Calculated properties

compound	symmetry	system	observed	theory	remark	result
Mg2Zr3O8	C2/m, monoclinic	Sb incorporated on the Zr sublattice (Sb_{Zr}) (site 2 of 2), 1 in every 6 substituted	-	vdW-DF2	-	calculated maximum bandgap in the neighbourhood of the Fermi energy 2.068 eV; calculated gap between the highest occupied and lowest unoccupied levels 0.000 eV
dimagnesium titanate	Pbam, orthorhombic	Bi incorporated on the Ti sublattice (Bi_{Ti}), 1 in every 4 substituted	-	HSE06	doubtful	calculated maximum bandgap in the neighbourhood of the Fermi energy 1.803 eV; M_tot per cell 0.333 μ_B; maximum site-projected spin moment 0.072 μ_B
Zn7S5SeTe	R3m	neutral Se-on-S antisite (site 1 of 5), 42-atom cell	-	HSE06	-	calculated maximum bandgap in the neighbourhood of the Fermi energy 1.246 eV; calculated gap between the highest occupied and lowest unoccupied levels 1.246 eV
Ba5Bi3O	Fmmm, orthorhombic	neutral Bi vacancy (V_{Bi}) (site 2 of 3), 36-atom supercell	-	EV93	-	calculated maximum bandgap in the neighbourhood of the Fermi energy 0.418 eV
Nb2Se9	C2/c, monoclinic	neutral Se vacancy (V_{Se}) (site 2 of 5), 44-atom supercell	-	M08-HX	-	calculated maximum bandgap in the neighbourhood of the Fermi energy 2.900 eV; calculated gap between the highest occupied and lowest unoccupied levels 2.900 eV
ditantalum pentoxide	Pmmn, orthorhombic	Cr incorporated on the Ta sublattice (Cr_{Ta}), doped with 12.5% chromium	undoped Ta2O5 (phase not stated): band gap = 3.9 eV	B1WC	-	calculated maximum bandgap in the neighbourhood of the Fermi energy 2.304 eV; calculated gap between the highest occupied and lowest unoccupied levels 2.304 eV; M_tot per cell 1 μ_B; maximum site-projected spin moment 1.101 μ_B
boron nitride	F-43m, cubic	-	band gap = 6.36 eV (cubic, indirect)	PBEsol+D3(BJ)	-	calculated maximum bandgap in the neighbourhood of the Fermi energy 4.290 eV; calculated gap between the highest occupied and lowest unoccupied levels 4.290 eV
barium zirconium oxide	I4/mcm, tetragonal	vanadium incorporated on the Zr sublattice, 1 in every 8 substituted	undoped BaZrO3 (perovskite, Pm-3m): band gap = 5.0 eV (powder, optical spectroscopy)	HSE06	doubtful	calculated maximum bandgap in the neighbourhood of the Fermi energy 3.071 eV
Mg3CdSe4	P-43m	-	-	LDA	-	calculated maximum bandgap in the neighbourhood of the Fermi energy 1.693 eV; calculated gap between the highest occupied and lowest unoccupied levels 1.693 eV
Ba2ZnTe2F2	P-4m2, tetragonal	-	-	LDA	-	calculated maximum bandgap in the neighbourhood of the Fermi energy 1.485 eV; calculated gap between the highest occupied and lowest unoccupied levels 1.485 eV
TlSe-type indium(II) telluride	-	Al incorporated on the In sublattice (Al_{In}) (4-fold site), 1 in every 16 substituted	undoped InTe (tetragonal TlSe-type, I4/mcm): band gap = 0.4 eV (77 K, scanning tunnelling spectroscopy)	PBE0	doubtful	calculated maximum bandgap in the neighbourhood of the Fermi energy 0.939 eV; calculated gap between the highest occupied and lowest unoccupied levels 0.939 eV
PNO	P32, trigonal	As incorporated on the P sublattice (As_{P}), 1 in every 18 substituted	-	LDA	-	calculated maximum bandgap in the neighbourhood of the Fermi energy 4.277 eV; calculated gap between the highest occupied and lowest unoccupied levels 4.277 eV
FrHO	Cmc21	-	-	HISS	-	calculated maximum bandgap in the neighbourhood of the Fermi energy 5.377 eV; calculated gap between the highest occupied and lowest unoccupied levels 5.377 eV
Pb4Cd3SeTe6	P-1, triclinic	Ga incorporated on the Cd sublattice (Ga_{Cd}) (site 2 of 2), 1 in every 6 substituted	-	TASK	-	calculated maximum bandgap in the neighbourhood of the Fermi energy 0.428 eV; calculated gap between the highest occupied and lowest unoccupied levels 0.000 eV
Pb3S2Se	Cm, monoclinic	neutral S-on-Pb antisite defect (S_{Pb}) (site 6 of 6), 36-atom supercell	-	r2SCAN+rVV10	-	calculated maximum bandgap in the neighbourhood of the Fermi energy 0.504 eV; calculated gap between the highest occupied and lowest unoccupied levels 0.504 eV
SnF3	C2/c, monoclinic	-	-	r2SCANh	-	calculated maximum bandgap in the neighbourhood of the Fermi energy 4.915 eV; calculated gap between the highest occupied and lowest unoccupied levels 4.915 eV
In2Al5P3As4	R3m, rhombohedral	Sn incorporated on the P sublattice (Sn_{P}) (next to 4 Al), 1 in every 9 substituted	-	HSE06	-	calculated maximum bandgap in the neighbourhood of the Fermi energy 1.164 eV; calculated gap between the highest occupied and lowest unoccupied levels 0.219 eV; M_tot per cell 1 μ_B; maximum site-projected spin moment 0.173 μ_B
laurionite-type BaHOCl	-	-	-	r²SCAN	-	calculated maximum bandgap in the neighbourhood of the Fermi energy 5.688 eV; calculated gap between the highest occupied and lowest unoccupied levels 5.688 eV
HgZn3Te4	Pm, monoclinic	neutral Te vacancy (V_{Te}) (site 4 of 4), 32-atom supercell	-	revPBE0	-	calculated maximum bandgap in the neighbourhood of the Fermi energy 2.391 eV; calculated gap between the highest occupied and lowest unoccupied levels 2.391 eV
In3GaAl2N6	C2	Mg substituting for Al, 1 in 8	-	r²SCAN	-	calculated maximum bandgap in the neighbourhood of the Fermi energy 1.402 eV; calculated gap between the highest occupied and lowest unoccupied levels 0.000 eV
H6AlO4I	C2/c, monoclinic	-	-	PBEsol+D3(BJ)	-	calculated maximum bandgap in the neighbourhood of the Fermi energy 4.180 eV; calculated gap between the highest occupied and lowest unoccupied levels 4.180 eV
TiVO4	Pmc21, orthorhombic	Bi incorporated on the vanadium sublattice (Bi_{V}), 1 in every 4 substituted	-	HSE06	-	calculated maximum bandgap in the neighbourhood of the Fermi energy 2.938 eV; calculated gap between the highest occupied and lowest unoccupied levels 2.938 eV; M_tot per cell 2 μ_B; maximum site-projected spin moment 0.784 μ_B
In2Ga4Te5Se	-	two-dimensional (2D) nanosheet	-	HSE12	-	calculated maximum bandgap in the neighbourhood of the Fermi energy 2.444 eV; calculated gap between the highest occupied and lowest unoccupied levels 2.444 eV
BaAu2SiSe4	I222, orthorhombic	neutral Se vacancy (V_{Se}), 32-atom supercell	-	rev-vdW-DF2	-	calculated maximum bandgap in the neighbourhood of the Fermi energy 1.080 eV; calculated gap between the highest occupied and lowest unoccupied levels 1.080 eV
tetragonal magnesium difluoride	-	O incorporated on the F sublattice (O_{F}), doped with 12.5% oxygen	undoped MgF2 (P42/mnm): band gap = 12.0 eV	HISS	-	calculated maximum bandgap in the neighbourhood of the Fermi energy 5.647 eV; calculated gap between the highest occupied and lowest unoccupied levels 5.647 eV; M_tot per cell 1 μ_B; maximum site-projected spin moment 0.815 μ_B
dizinc stannate	Cmmm, orthorhombic	S incorporated on the O sublattice (S_{O}) (3-fold site), 1 in every 16 substituted	-	WC	-	calculated maximum bandgap in the neighbourhood of the Fermi energy 0.248 eV; calculated gap between the highest occupied and lowest unoccupied levels 0.248 eV
Li2CdSiO4	Pmn21, orthorhombic	B incorporated on the Si sublattice (B_{Si}), 1 in every 4 substituted	-	HSE06	-	calculated maximum bandgap in the neighbourhood of the Fermi energy 2.575 eV; calculated gap between the highest occupied and lowest unoccupied levels 1.539 eV; M_tot per cell 1 μ_B; maximum site-projected spin moment 0.501 μ_B
rhombohedral tetraaluminium tricarbide	-	-	band gap = 2.0 eV (approximate value)	HSE06	-	calculated maximum bandgap in the neighbourhood of the Fermi energy 2.171 eV; calculated gap between the highest occupied and lowest unoccupied levels 2.171 eV
dicesium uranium hexabromide	Fm-3m, cubic	neutral Cs vacancy (V_{Cs}), 36-atom supercell	-	HSE06	doubtful	calculated maximum bandgap in the neighbourhood of the Fermi energy 1.040 eV
HgZn2S2Se	R3m	neutral S vacancy (next to 1 Hg and 3 Zn), 24-atom cell	-	DSH	-	calculated maximum bandgap in the neighbourhood of the Fermi energy 1.493 eV; calculated gap between the highest occupied and lowest unoccupied levels 1.493 eV
Ca2NI	P63/mmc, hexagonal	neutral N vacancy (V_{N}), 32-atom supercell	-	PBEsol	-	calculated maximum bandgap in the neighbourhood of the Fermi energy 0.924 eV; calculated gap between the highest occupied and lowest unoccupied levels 0.000 eV
Na2CdTiO4	I-4	-	-	r²SCAN	-	calculated maximum bandgap in the neighbourhood of the Fermi energy 3.293 eV; calculated gap between the highest occupied and lowest unoccupied levels 3.293 eV